DFT results

PBEsol run on ferruccite (sodium fluoborate) (Cmcm, orthorhombic) finished: volume per atom = 12.2 Å³ per atom [measured: volume 12.11 Å³/atom (diffraction)]
SevenNet-0 (machine-learned potential) run on LiFe2IO6 (R3) finished: volume per atom = 11.8 Å³ per atom
r2SCAN run on barium monoxide (P42/mnm, tetragonal) finished: volume per atom = 27.1 Å³ per atom
r2SCAN run on K2Li4PSb (Pmm2, orthorhombic) finished: volume per atom = 24.7 Å³ per atom
PET-OMAD-S (machine-learned potential) run on L21 HfNi2Ga finished: volume per atom = 13.5 Å³ per atom [measured: volume 13.81 Å³/atom (diffraction)]
PET-OMat-S (machine-learned potential) run on CsCl-type TiCo finished: volume per atom = 13.3 Å³ per atom
r²SCAN+D3(BJ)-ATM run on strontium aluminum oxide Sr2Al2O5 (C2/m, monoclinic) finished: volume per atom = 12.6 Å³ per atom
MACE-MPA-0 (machine-learned potential) run on RbC (P-62m) finished: volume per atom = 27.3 Å³ per atom
PBEsol run on magnesium mercury zinc sulfide MgHg2Zn5S8 (P3m1, trigonal) finished: volume per atom = 21.0 Å³ per atom
MEAM (force field) run on L10 VPt, (001) in-plane biaxial strain of +2% finished: volume per atom = 14.6 Å³ per atom [measured: unstrained VPt (P4/mmm): volume 14.08 Å³/atom (diffraction)]
HSE06 run on lanthanum zinc silicide LaZnSi (I41md, tetragonal) finished: volume per atom = 22.6 Å³ per atom
LDA run on Zr-Ga-Al compound ZrGaAl2 (I4/mmm, tetragonal), P = 20 GPa finished: volume per atom = 14.7 Å³ per atom
PBEsol run on Pb3Hg2S3Te2 (R3m, rhombohedral) finished: volume per atom = 26.2 Å³ per atom
WC run on CrB-type yttrium monosilicide, uniaxially strained by -3% along [010] finished: volume per atom = 20.6 Å³ per atom
LDA run on lead tin sulfide PbSn4S5 (R-3m, rhombohedral) finished: volume per atom = 23.4 Å³ per atom
r²SCAN-L run on Sn2HfGeP4 (Cm, monoclinic) finished: volume per atom = 26.3 Å³ per atom